First-principles data

With LAK, we obtain for Hg2ZnSeTe2 [I-4m2] (remark: doubtful: it includes the strain energy of another functional's geometry) a formation energy of -0.2 eV per atom.
With PBEsol, we obtain for Pd₃PtSe₄S₄ [P1̄] a density ρ of 6.431 g/cm^3, an average nearest-neighbour interatomic distance of 2.280 Å, a unit-cell parameter a of 5.569 Å, a lattice parameter b of 5.650 Å, a c-axis lattice parameter of 7.866 Å and an avg. distance from Pd to its 4 NNs of 2.376 Å.
Calculations on antifluorite Na2Se [Fm-3m] with r2SCAN yield a formation energy of -1.3 eV per atom. As measured, it has a formation enthalpy of -343 kJ/mol, or -1.185 eV/atom (reaction calorimetry in liquid ammonia).
With PBEsol, we obtain for Bi substituting for Hf in HfZrN2 [P-3m1] (1 in 8) a near-Fermi-level density of states (DOS, window half-width ≈ 0.4 eV) of 0.258 states/eV per atom.
With HSE06, we obtain for Hf₂N₂Se [P3̄m1] a theoretical band-gap energy of 1.4 eV.
Calculations on the (001) surface plane of NiAl₂ [Immm] (12.0-Å-thick slab) with PBE yield a surface formation energy of 1.6 J/m^2.
With PBEsol, we obtain for the (111) surface of fluorite-type CoSi2 [Fm-3m] (12.2 Å film) (remark: doubtful: it includes the strain energy of another functional's geometry) a surface formation energy of 1.7 J/m^2.
With PBE, we obtain for the (100) surface plane of HfSnO₄ [Cmmm] (10.2-Å-thick slab) an electron affinity (EA) of 6.1 eV.
Calculations on ordered Cd₀.₁₂₅Hg₀.₂₅Zn₀.₆₂₅S [Pm] with PET-OMat-S (machine-learned potential) yield a GH of 24.15 GPa, a polycrystalline Young's modulus (Hill) of 63.91 GPa, a maximum phonon frequency at Γ (simulation cell) of 315.5 cm-1, an alloy formation enthalpy from the Pm parent compounds Hg₃Zn₅S₈ and Cd₃Zn₅S₈ of -0.041 meV/atom, a ν_VRH of 0.324 and a polycrystalline longitudinal sound velocity of 4.275 km/s.
With LDA, we obtain for a sheet of HgGeBr₃Cl₃ a theoretical band-gap energy of 1.8 eV.
Calculations on the (010) surface plane of Al₆P₂As₃Sb [Cm] (6.1-Å-thick slab) with PBE yield an electron affinity (EA) of 4.4 eV.
With PBEsol, we obtain for chlorine incorporated on the sulfur sublattice in FeIn₂S₄ [I4₁/amd] (1-in-16 replacement) a near-Fermi-level density of states (DOS, window half-width ≈ 0.4 eV) of 0.401 states/eV per atom, a spin polarization near the Fermi level of -97.15 %, a net μ_spin per cell of 15 μB and a highest spin moment of any atom of 2.986 μB.
Calculations on the (11-20) surface of LaYO3 [P3m1] (7.6 Å film) with HSE06@PBE yield a theoretical band-gap energy of 4.3 eV.
With LDA, we obtain for the (100) surface of CoNiSi2 [P21] (8.8 Å film) a workfunction of 5.2 eV.
With PBE0@PBE, we obtain for triclinic RuP₄ a theoretical minimum direct energy gap of 2.764 eV. When it is measured, the band gap is 0.64 eV (h, triclinic, powder, 400 to 550 K, thermal gap, twice the resistivity activation energy, resistivity vs temperature).
With PBEsol, we obtain for ZrGeSi₄N₈ [F4̄3m] a mean clamped-ion dielectric constant of 6.647, a directionally averaged long-wavelength refractive index of 2.578 and a double refraction (ne − no) of 0.000.
Calculations on neutral cobalt on the sulfur site (4-fold site) in Co₉S₈ [I4/mmm] (Co-rich limit, 34-atom supercell) with RPBE (remark: doubtful: it includes the strain energy of another functional's geometry) yield a defect formation energy of 3.2 eV.
Calculations on Zr₃CN [R3c] with PBEsol yield a unit-cell parameter a of 5.656 Å and a c-axis lattice parameter of 15.80 Å.
Calculations on Ba2SrSn3O9 [P-3m1] with PBE yield a unit-cell parameter a of 5.890 Å and a c-axis lattice parameter of 7.205 Å.
Calculations on the (101̄1) surface plane of Ni₂Cu₃ [R3̄m] (4.4-Å-thick slab) with PBE yield a workfunction of 4.8 eV.
Calculations on the (110) surface of LiPS3 [C2/m] (11.3 Å film) with PBE yield an E_vac − E_VBM of 6.4 eV.
Calculations on ordered Sn₀.₂₅Si₀.₇₅C [P4̄3m] with PBE yield a static dielectric constant ε0 of 12.
With PBE, we obtain for a sheet of CaCdBr₄ an E_vac − E_VBM of 7.4 eV.
Calculations on a (100) film of TaPO5 (about 10 Å thick (on the ordered crystal's own axes), with Se for the outermost O) with HSE06@PBE yield a theoretical band-gap energy of 2.0 eV.
Calculations on a (11-20) film of ThPb (around 9 angstroms thick, outermost lead swapped out for germanium) with PBEsol yield a workfunction of 3.1 eV.
Calculations on hafnium incorporated on the platinum sublattice in a sheet of PtSe₂ (1-in-12 replacement) with LDA (remark: doubtful: it includes the strain energy of another functional's geometry) yield a ΔE_sub of -2.2 eV.
Calculations on Ta12GaGe3 [Fm-3] with PBE yield an alloy formation enthalpy from the Pm3̄n parent compounds Ta₃Ge and Ta₃Ga of 0.908 meV/atom.
Calculations on the (0001) surface plane of alpha-quartz GeO₂ [P3₂21] (11.3-Å-thick slab) with r2SCAN (remark: doubtful: it includes the strain energy of another functional's geometry) yield a surface formation energy of 1.2 J/m^2.
Calculations on ordered PbTe₀.₁₂₅S₀.₁₂₅Se₀.₇₅ [P2/m] with PBEsol (remark: doubtful: it relaxed to a cell whose proportions differ from the given one's by over 8%) yield a formation energy of -0.5 eV per atom.
With HSEsol, we obtain for the (110) surface of Hg2SeTe [Pmc21] (7.8 Å film) a theoretical minimum direct energy gap of 1.220 eV.
With r2SCAN, we obtain for Ta₂O₅ [Cm] a unit-cell parameter a of 12.67 Å, a lattice parameter b of 7.003 Å, a c-axis lattice parameter of 7.166 Å, a density ρ of 8.155 g/cm^3, an average nearest-neighbour interatomic distance of 1.939 Å and a conventional-cell β of 121.9 °. In the lab, Ta2O5 (phase not stated) shows a density of 8.2 g/cm³ (printed as specific gravity).
With PBE, we obtain for a neutral carbon-site vacancy in ScNbC₂ [R3̄m] (28-atom supercell under -0.5% (0001) biaxial strain ({111} of the parent cubic lattice), pure-element chemical potentials) a defect formation energy of 0.4 eV.